DFT results

[PET-MAD-S 1.6 (machine-learned potential)] ordered Ge0.5SiSn0.5C (P3m1): modulus of rigidity (Hill average) = 77.41 GPa, Hill-averaged Young's modulus = 192.2 GPa, c11 = 214.0 GPa, c12 = 68.09 GPa, c13 = 65.67 GPa, c33 = 302.1 GPa
[MACE-MPA-0 (machine-learned potential)] Ti3Cr2N5 (R-3m) (remark: not the ground state): modulus of rigidity (Hill average) = 113.5 GPa, Hill-averaged Young's modulus = 291.4 GPa, c11 = 377.8 GPa, c12 = 141.7 GPa, c13 = 165.1 GPa, c33 = 325.9 GPa
[PET-OMAD-S+D3(BJ) (machine-learned potential)] Bi3SbSe2Te4 (Cm): modulus of rigidity (Hill average) = 20.72 GPa, Hill-averaged Young's modulus = 53.73 GPa
[MACE-MPA-0 (machine-learned potential)] HfWIr2O8 (Pmmm): modulus of rigidity (Hill average) = 64.39 GPa, Hill-averaged Young's modulus = 175.9 GPa, highest zone-center phonon frequency of the computed cell = 737.2 1/cm
[MACE-MPA-0 (machine-learned potential)] MnFeNi (P3m1): modulus of rigidity (Hill average) = 73.94 GPa, Hill-averaged Young's modulus = 186.0 GPa, c11 = 243.7 GPa, c12 = 83.85 GPa, c13 = 49.19 GPa, c33 = 302.3 GPa [measured: MnFeNi (alloy, Fm-3m): shear modulus 76.1 GPa (293 K)]
[PBEsol] ordered In0.4Ga0.4Al0.2As (Imm2): modulus of rigidity (Hill average) = 34.29 GPa, Hill-averaged Young's modulus = 87.23 GPa
[PET-OMat-S+D3(BJ) (machine-learned potential)] NbAsP (C2/m): modulus of rigidity (Hill average) = 79.45 GPa, Hill-averaged Young's modulus = 197.9 GPa
[PET-OMAD-S (machine-learned potential)] ordered InP0.6Sb0.4 (Imm2): modulus of rigidity (Hill average) = 24.03 GPa, Hill-averaged Young's modulus = 62.59 GPa, νH = 0.302, estimated Vickers hardness (empirical correlation) = 3.629 GPa, isotropic aggregate VP = 4.010 km s⁻¹, polycrystalline transverse sound velocity = 2.135 km s⁻¹
[SevenNet-0 (machine-learned potential)] SnPb3Se2S2 (Pmm2): modulus of rigidity (Hill average) = 11.30 GPa, Hill-averaged Young's modulus = 30.56 GPa, highest zone-center phonon frequency of the computed cell = 195.6 1/cm, νH = 0.352, isotropic aggregate VP = 2.655 km s⁻¹, polycrystalline transverse sound velocity = 1.269 km s⁻¹
[MACE-MPA-0 (machine-learned potential)] ordered HgS0.5Te0.25Se0.25 (Pm): modulus of rigidity (Hill average) = 12.57 GPa, Hill-averaged Young's modulus = 34.09 GPa, highest zone-center phonon frequency of the computed cell = 231.7 1/cm, mixing enthalpy with respect to Pmn21 Hg2SSe and Pmn21 Hg2STe = 3.768 meV/atom, νH = 0.356, isotropic aggregate VP = 2.776 km s⁻¹
[PET-MAD-S 1.6 (machine-learned potential)] Mg2CdC3N6 (C2/m): modulus of rigidity (Hill average) = 37.67 GPa, Hill-averaged Young's modulus = 99.94 GPa, highest zone-center phonon frequency of the computed cell = 2045 1/cm, mixing enthalpy with respect to R-3m MgCN2 and R-3m CdCN2 = 2.304 meV/atom, νH = 0.327, isotropic aggregate VP = 6.614 km s⁻¹
[Tersoff (force field)] ordered Si0.375Ge0.625 (P-43m): modulus of rigidity (Hill average) = 57.20 GPa, Hill-averaged Young's modulus = 139.7 GPa, ΔH_mix from the Fd-3m end members Si and Ge = 7.829 meV/atom, νH = 0.221, estimated Vickers hardness (empirical correlation) = 8.637 GPa, isotropic aggregate VP = 6.097 km s⁻¹